Simulation summary

1. (11-20) Ge2 Se1 Sn1 Te2 surface (P3m1), 8.4 Å film: HSE06@PBE theoretical band-gap energy 0.86 eV
2. S4 Se2 Sn3 (C2/m): PBE0@PBE theoretical band-gap energy 2.16 eV
3. yttrium trichloride (YCl3) (C2/m), two-dimensional (2D) nanosheet, 2 layers: PBE+D3(BJ) theoretical band-gap energy 4.80 eV
4. thortveitite-type indium pyrosilicate: HSE06 hybrid DFT theoretical band-gap energy 4.74 eV
5. FeSbAs (Pmn21): HSEsol (remark: doubtful: the step to a band edge, which was taken from another method's bands, may not hold here) theoretical band-gap energy 0.93 eV
6. rhodium monosilicide (RhSi) (P2_1/c), (010) slab, 6.9 Å film: DFT (PBEsol) theoretical band-gap energy 0.00 eV
7. Mg3Zn3SSe5 (Cm): HSE06@PBE theoretical band-gap energy 2.57 eV
8. Hg1 S1 Se1 Zn1 (P3m1): HSEsol theoretical band-gap energy 0.71 eV
9. magnesium silicon nitride (MgSiN2) (P3m1): HSE06@PBE theoretical band-gap energy 3.01 eV [lab value: MgSiN2 (Pna21): band gap = 5.6 eV (X-ray emission and absorption)]
10. Cd3Zn2SeTe4 (F222): DFT (PBE) (remark: doubtful: it relaxed to a cell whose proportions differ from the given one's by over 8%) theoretical band-gap energy 0.59 eV
11. RbZnBr3 (P63/mmc): DFT (PBEsol) theoretical band-gap energy 3.02 eV
12. AlGa3P4 (P-43m): HSE06@PBE theoretical band-gap energy 2.26 eV
13. (010) Hg2 S4 Se1 Zn3 surface (Imm2), 7.9 Å film: DFT (PBEsol) theoretical band-gap energy 0.98 eV
14. yttrium(III) oxide (Y2O3) (Pccn): PBE0@PBE theoretical band-gap energy 5.51 eV [lab value: Y2O3 (Ia-3): band gap = 5.6 eV (approximate value)]
15. (010) Mo2 Nb1 W1 surface (Cmm2), 4.5 Å film: WC theoretical band-gap energy 0.00 eV
16. Bi1 Sb1 Sn1 Te4 (R3m), two-dimensional (2D) nanosheet, 2 layers: DFT-LDA theoretical band-gap energy 0.35 eV
17. (110) Cs2 Pt3 S2 Se2 surface (Fmm2), 5.6 Å film: PBE0@PBE (remark: doubtful: the step to a band edge, which was taken from another method's bands, may not hold here) theoretical band-gap energy 1.77 eV
18. ordered HfS1.5Se0.5 (Cm), two-dimensional (2D) nanosheet, 2 layers: r²SCAN+D3(BJ) theoretical band-gap energy 1.23 eV
19. cadmium dichloride (CdCl2) (Pnnm), (001) slab, 9.7 Å film: WC theoretical band-gap energy 2.36 eV [lab value: bulk CdCl2 (phase not stated): band gap = 6.7 eV (35 K, approximate, onset of interband transition above exciton peak, reflectance)]
20. δ-gallium monoselenide (P6_3mc), two-dimensional (2D) nanosheet, 1 layer: DFT-LDA theoretical band-gap energy 1.91 eV [lab value: GaSe (P63mc): band gap = 3.5 eV (film, 1 layer, 77 K, scanning tunnelling spectroscopy)]
21. antifluorite Na2S (Fm-3m): DFT (PBEsol) theoretical band-gap energy 2.44 eV
22. (100) ordered In0.5Ga0.5Sb surface (Pmn2_1), 8.9 Å film: DFT (PBE) theoretical band-gap energy 0.66 eV [lab value: bulk In0.5Ga0.5Sb (alloy, F-43m): band gap = 0.43 eV]
23. orthorhombic barium titanium oxide: TPSS theoretical band-gap energy 2.41 eV [lab value: BaTiO3 (perovskite, P4mm): band gap = 3.3 eV (approximate)]
24. (110) B1 aluminium nitride surface, 4.3 Å film: LAK (remark: doubtful: so small a gap may close between the k-points) theoretical band-gap energy 0.03 eV [lab value: bulk AlN (phase not stated): band gap = 6.2 eV (extrapolated to 0 K, Varshni fit)]
25. dilithium metasilicate (Li2SiO3) (Cmc2_1), (110) slab, 9.3 Å film: HSE06@PBE theoretical band-gap energy 5.80 eV
26. t-zirconium oxide: GLLB-SC theoretical band-gap energy 7.20 eV [lab value: band gap = 5.8 eV (tetragonal)]
27. (001) ordered Rb0.5Li0.5F surface (C2/c), 11.6 Å film: HSE06@PBE theoretical band-gap energy 7.08 eV
28. (110) Cu1 Se2 Tl1 surface (I-42d), 8.3 Å film: HSEsol theoretical band-gap energy 0.74 eV
29. SnSSe (Cm), sheet, 2 layers: HSE06 hybrid DFT theoretical band-gap energy 1.54 eV [lab value: SnSSe (alloy, P-3m1): band gap = 1.59 eV (nanostructure, diffuse reflectance)]
30. (11-20) Cd1 Hg1 S4 Zn2 surface (P3m1), 9.8 Å film: HSE06@PBE theoretical band-gap energy 2.56 eV
31. Nb1 S4 Sc1 (P2/m): DFT (PBE) theoretical band-gap energy 0.00 eV
32. RbBiO3 (Pm-3m): revPBE theoretical band-gap energy 0.00 eV